Simulation summary

crystal & space group & case & measured & functional & remark & result \\
\hline
Cu2MgSnSSe3 & Cm & - & - & r2SCAN meta-GGA & - & density 4.842 g/cm³; mean distance to the nearest neighbour 2.383 Å; lattice constant a 8.094 Å; lattice constant b 8.106 Å; lattice constant c 6.928 Å; β of the conventional cell 125.6 ° \\
HgMoF6 & R-3m & - & - & r2SCAN meta-GGA & doubtful: two programs disagree under PBEsol & density 4.498 g/cm³; mean distance to the nearest neighbour 2.020 Å; lattice constant a 5.711 Å; lattice constant c 16.10 Å; mean distance from the Hg site to its 6 nearest neighbours 3.285 Å \\
c-trihafnium tetranitride & - & - & density 13.06 g/cm³ (cubic (c-Hf3N4)), a = 6.701 Å (powder X-ray diffraction) & r2SCAN meta-GGA & - & density 13.03 g/cm³; mean distance to the nearest neighbour 2.194 Å; lattice constant a 6.707 Å; mean distance from the Hf site to its 8 nearest neighbours 2.327 Å \\
Zr3SeS2H3Cl3 & Cm & - & - & r2SCAN+D3(BJ) & - & density 4.206 g/cm³; mean distance to the nearest neighbour 2.323 Å; lattice constant a 6.082 Å; lattice constant b 10.53 Å; lattice constant c 6.791 Å; β of the conventional cell 107.3 ° \\
V2PtSi2 & Immm & - & - & r2SCAN meta-GGA & - & density 8.539 g/cm³; mean distance to the nearest neighbour 2.416 Å; lattice constant a 3.764 Å; lattice constant b 5.106 Å; lattice constant c 7.147 Å; mean distance from the Pt site to its 4 nearest neighbours 2.355 Å \\
Sn4SeS3 & Cm & - & - & DFT (PBEsol) & - & density 4.588 g/cm³; mean distance to the nearest neighbour 2.606 Å; lattice constant a 15.58 Å; lattice constant b 3.772 Å; lattice constant c 11.13 Å; β of the conventional cell 134.0 ° \\
Cu2ThBr6 & P-31m & - & - & r2SCAN+D3(BJ) & - & density 5.597 g/cm³; mean distance to the nearest neighbour 2.705 Å; lattice constant a 6.680 Å; lattice constant c 6.438 Å; mean distance from the Cu site to its 6 nearest neighbours 2.688 Å \\
molybdenum triselenide & Pnma & - & - & r2SCAN+rVV10 & - & density 5.233 g/cm³; mean distance to the nearest neighbour 2.334 Å; lattice constant a 13.83 Å; lattice constant b 4.712 Å; lattice constant c 6.484 Å; mean distance from the Se site to its first shell of neighbours 2.408 Å \\
Y3GeS2 & P-3m1 & - & - & r2SCAN meta-GGA & - & density 4.891 g/cm³; mean distance to the nearest neighbour 2.808 Å; lattice constant a 4.029 Å; lattice constant c 9.746 Å; mean distance from the Y site to its 6 nearest neighbours 2.838 Å \\
LiAuS & Cmcm & - & - & DFT (PBEsol) & - & density 6.893 g/cm³; mean distance to the nearest neighbour 2.356 Å; lattice constant a 4.706 Å; lattice constant b 6.395 Å; lattice constant c 7.555 Å; mean distance from the Li site to its 13 nearest neighbours 3.224 Å \\
TaSi3CGe3 & R3m & - & - & r2SCAN meta-GGA & - & density 5.457 g/cm³; mean distance to the nearest neighbour 2.228 Å; lattice constant a 3.786 Å; lattice constant c 36.40 Å; mean distance from the Ta site to its 3 nearest neighbours 2.187 Å \\
CZGeSe & I-4 & - & a = 5.61 Å (X-ray diffraction); Cu2ZnGeSe4 (tetragonal): density 5.52 g/cm³ (calculated from X-ray cell) & r2SCAN meta-GGA & - & density 5.539 g/cm³; mean distance to the nearest neighbour 2.406 Å; lattice constant a 5.599 Å; lattice constant c 11.11 Å; mean distance from Se to its 4 nearest neighbours 2.418 Å \\
SrCaLa2Pt8 & C2/m & - & - & r2SCAN meta-GGA & - & density 11.93 g/cm³; mean distance to the nearest neighbour 2.765 Å; lattice constant a 8.821 Å; lattice constant b 8.185 Å; lattice constant c 8.731 Å; β of the conventional cell 119.7 ° \\
CdSn3 & I4/mmm & - & - & DFT (PBEsol) & - & density 7.639 g/cm³; mean distance to the nearest neighbour 3.215 Å; lattice constant a 4.547 Å; lattice constant c 9.851 Å; mean distance from the Cd site to its 12 nearest neighbours 3.306 Å \\
LiZrPtGa & F-43m & +1.5% biaxial strain in the (001) plane & - & r2SCAN meta-GGA & - & density 9.487 g/cm³; mean distance to the nearest neighbour 2.743 Å; shortest distance from Zr to its first shell of neighbours 2.743 Å; longest distance from Zr to its first shell of neighbours 2.743 Å; strain normal to the (001) plane -1.702 % \\
Mg6SnPbNF & F-43m & - & - & r2SCAN meta-GGA & - & density 4.779 g/cm³; mean distance to the nearest neighbour 2.345 Å; lattice constant a 8.885 Å; mean distance from the Mg site to its 2 nearest neighbours 2.221 Å \\
HgMnPd & P4/nmm & - & - & DFT (PBEsol) & not the ground state & density 12.63 g/cm³; mean distance to the nearest neighbour 2.670 Å; lattice constant a 2.923 Å; lattice constant c 11.14 Å; mean distance from the Mn site to its 14 nearest neighbours 2.771 Å \\
CsMgH2F & P4/mmm & - & - & r2SCAN meta-GGA & - & density 3.913 g/cm³; mean distance to the nearest neighbour 2.283 Å; lattice constant a 4.253 Å; lattice constant c 4.181 Å; mean distance from the Mg site to its 6 nearest neighbours 2.115 Å \\
LaTi2GaC & P4/mmm & - & - & r2SCAN meta-GGA & - & density 5.506 g/cm³; mean distance to the nearest neighbour 2.419 Å; lattice constant a 4.326 Å; lattice constant c 5.098 Å; mean distance from the Ga site to its 12 nearest neighbours 3.248 Å \\
sodium bisulfide & Cmcm & - & NaHS (rhombohedral, R-3m): density 1.79 g/cm³ & HSE06 hybrid DFT & - & density 1.809 g/cm³; mean distance to the nearest neighbour 1.851 Å; lattice constant a 4.217 Å; lattice constant b 6.502 Å; lattice constant c 7.506 Å; mean distance from the Na site to its 12 nearest neighbours 3.002 Å \\
Be4Zn3CdSe8 & P1 & - & - & r2SCAN meta-GGA & - & density 4.970 g/cm³; mean distance to the nearest neighbour 2.301 Å; lattice constant a 6.342 Å; lattice constant b 6.640 Å; lattice constant c 7.747 Å; mean distance from Zn to its 4 nearest neighbours 2.461 Å \\
Cs2SnCl4Br2 & I4/mmm & - & - & HSE06 hybrid DFT & - & density 3.583 g/cm³; mean distance to the nearest neighbour 2.792 Å; lattice constant a 7.727 Å; lattice constant c 10.65 Å; mean distance from the Sn site to its 6 nearest neighbours 2.504 Å \\
TaNb2HfN4 & Pmm2 & - & - & r2SCAN meta-GGA & - & density 11.27 g/cm³; mean distance to the nearest neighbour 2.231 Å; lattice constant a 2.881 Å; lattice constant b 5.966 Å; lattice constant c 5.155 Å; mean distance from the Hf site to its 6 nearest neighbours 2.264 Å \\
La2PdIrGa4 & Amm2 & - & - & r2SCAN meta-GGA & - & density 8.626 g/cm³; mean distance to the nearest neighbour 2.710 Å; lattice constant a 6.950 Å; lattice constant b 4.264 Å; lattice constant c 11.11 Å; mean distance from the Ga site to its 12 nearest neighbours 3.080 Å \\